DFT results

crystal; symmetry; theory; remark; result; experimental value
inverse trirutile Cr2TeO6; -; HSE06 hybrid DFT; with a line 83% as strong at 678 cm⁻¹; frequency ω of the mode with the highest IR intensity at the HSE06 level 534 cm⁻¹; -
GdCrO3; Pnma; HSE06 hybrid DFT; with a line 92% as strong at 453 cm⁻¹; frequency ω of the mode with the highest IR intensity at the HSE06 level 399 cm⁻¹; -
orthorhombic Sb2Se3; No. 62; HSE06+D3; -; "frequency ω of the mode with the highest IR intensity at the HSE06 level 91 cm⁻¹; HSE06 I_IR of the most intense line 1039 km/mol per formula unit; summed intensity of all IR-active modes per unit volume with the HSE06 hybrid functional 23.89 km/mol per Å³; fraction of the total IR intensity in the strongest line (HSE06) 34 %; HSE06 maximum zone-center phonon frequency without the non-analytical term correction 237 cm⁻¹"; highest zone-centre phonon = 213.3 cm⁻¹ (orthorhombic Pbnm, single crystal, Raman spectroscopy)
CuGaGeS4; No. 82; HSE06 hybrid DFT; with a line 92% as strong at 366 cm⁻¹; frequency ω of the mode with the highest IR intensity at the HSE06 level 318 cm⁻¹; -